Calculated properties

compound; symmetry; case; experiment; functional; remark; result
tetragonal Cu4PtAl5; P4/mmm; -; -; PBEsol; -; softest optical mode frequency at q = 0 (negative if unstable) 64.55 cm^-1
tetragonal Sc2MgSi2; P4/mbm; fixed Sc2AlSi2 cell; -; r2SCAN; -; "phonon-limited basal-plane resistivity at 300 K 27.34 μΩ-cm; phonon-induced electrical resistivity in the c direction at 300 K 21.68 μΩ-cm; electron-phonon coupling parameter 0.217; electron mean free path at 300 K 10.41 nm"
powellite (calcium molybdenum oxide); -; -; formation enthalpy -1546 kJ/mol, or -2.671 eV/atom (298 K, Kubaschewski's thermochemical tables); LDA; -; formation energy from the elements -2.91 eV per atom
MgZrRuAg; P4mm; -; -; PET-OMat-S (machine-learned potential); -; formation energy from the elements -0.27 eV per atom
trigonal Al4PAsSb2; P3m1; -; -; r²SCAN+D3(BJ)-ATM; -; reciprocal of the direction-averaged inverse hole effective mass 0.291 mₑ
SrPbWMoO8; I-4; on the lattice of BaSrWMoO8; -; HSE06; -; "average nearest-neighbor distance 1.926 Å; mean bond length between the Pb site and its 8 nearest neighbours 2.706 Å"
Ta2ZrGe6; C222; -; -; r2SCAN; -; volume 16.6 Å3/atom
In2Al2N3Sb; Pm; +3% biaxial strain in the (100) plane, other dimensions held; -; PBEsol; -; "DOS within ~0.2 eV of E_F 0.195 states/eV per atom; energy relative to the unstrained structure 20.76 meV atom⁻¹; mean in-plane stress σ_∥ (positive = tensile) 6.189 GPa"
monoclinic CsRbCdZn2O4; Cm; -; -; PBEsol; -; formation energy from the elements -1.30 eV per atom
monoclinic Y5InN6; P2/m; -; -; r2SCAN; -; formation energy from the elements -1.63 eV per atom
rhombohedral nickel monoselenide (NiSe); R-3m; fixed NiTe cell; -; HSE06; -; computed band gap 0.00 eV
trigonal MgCd3S3Se; P3m1; at 4 GPa; -; HSE06; -; ΔV/V_0 -6.040 %
TaNO; C2/m; -4.5% uniaxial strain along [001]; -; WC; -; "energy relative to the unstrained structure 23.10 meV atom⁻¹; uniaxial stress σ (positive in tension) -11.57 GPa"
ZrGe2S5Te; Cm; -; -; HISS; -; computed band gap 1.40 eV
monoclinic Au2Ga2Te3Se; C2; -; -; N12; -; volume 28.4 Å3/atom
cubic K2HfWO6; Fm-3m; -; -; WC; doubtful; effective mass of electrons 0.46 mₑ